r2SCAN+rVV10 run on orthorhombic K2GeAs2 [Ibam, No. 72] finished: formation energy from the elements = -0.51 eV atom⁻¹
G0W0@r2SCAN run on cubic Mg3NF3 [Pm-3m, No. 221] finished: smallest direct energy gap from single-shot GW with r²SCAN orbitals and eigenvalues = 7.12 eV, r2SCAN-based G0W0 direct–fundamental gap difference = 0.00 eV
r2SCAN+rVV10 run on monoclinic La4IrBr5 [C2/m, No. 12] finished: formation energy from the elements = -1.78 eV atom⁻¹
r²SCAN run on BaAuSb [P63/mmc] finished: magnetic moment = 0.00 μB per atom
HSE06 run on Ca2YRuO6 [P21] finished: Heyd–Scuseria–Ernzerhof (HSE06) energy gap Eg = 2.76 eV
r2SCAN+rVV10 run on BiRhCl6 [R-3] finished: average volume per atom = 23.7 A^3/atom
r²SCAN run on hexagonal RbOsO3 [P-6m2, No. 187] finished: max. atomic moment = 0.77 μB, magnetic polarization J = 0.00 T, magnetic energy difference ΔE = E_other − EFM (lowest-energy other order) = -96 meV per magnetic atom
r2SCAN+rVV10 run on rhombohedral Mn3Cl8 [R-3m, No. 166] finished: average volume per atom = 22.6 A^3/atom
r²SCAN run on monoclinic Ac2CoVO6 [C2/m, No. 12] finished: theoretical density = 8.80 g/cm^3, E_coh = 6.33 eV atom⁻¹
HSE06 run on rhombohedral Al4C3 [R-3m] finished: calculated smallest valence-to-conduction band separation at the same k-point = 2.90 eV
GGA-PBE run on trigonal Na2Mo2O7 [P-31m, No. 162] finished: theoretical density = 2.71 g/cm^3, formation energy with respect to competing phases = -32 meV per atom, E_coh = 5.40 eV atom⁻¹; vs measured: Na2Mo2O7 (orthorhombic, Cmce): density = 3.53 g/cm³
rev-vdW-DF2 run on tetragonal LaRuSi3 [I4mm, No. 107] finished: average volume per atom = 18.1 A^3/atom
r2SCAN+D4 run on monoclinic As2O3 [Pc, No. 7] finished: magnetic moment = 0.00 μB per atom
r²SCAN run on TlSbTe2 [R-3m] finished: incompressibility = 33 GPa
r²SCAN run on hexagonal AgF [P63/mmc, No. 194] finished: theoretical density = 7.34 g/cm^3, formation energy with respect to competing phases = 29 meV per atom, E_coh = 3.00 eV atom⁻¹; vs measured: AgF (Fm-3m): density = 7.076 g/cm³ (293 K); AgF (NaCl type, Fm-3m): cohesive energy = 135.5 kcal/mol
PBE+U run on orthorhombic LaMnO3 finished: average volume per atom = 12.8 A^3/atom; vs measured: volume = 12.14 Å³/atom (diffraction)